Calculations on ordered Cd0.25Zn0.75O in Amm2 with MACE-MPA-0 (machine-learned potential) yield an arithmetic mean of the Voigt and Reuss shear moduli of 26.81 GPa, an isotropic Young's modulus in the Voigt–Reuss–Hill (VRH) scheme of 74.06 GPa, a polycrystalline Poisson's ratio ν (Hill average) of 0.381, a longitudinal sound velocity vl (polycrystalline) of 5.057 km s⁻¹, a polycrystalline transverse sound velocity of 2.215 km s⁻¹ and a Debye temperature ΘD from the average sound velocity of 307.9 K.

Experiment gives ScFe2 (P63/mmc) a net moment of 0.773 μB/atom (at 4 K, from magnetisation isotherms, on a powder). Calculations on C14 ScFe2 in P63/mmc with LDA yield a net magnetic moment μ of 0.7 Bohr magnetons per atom.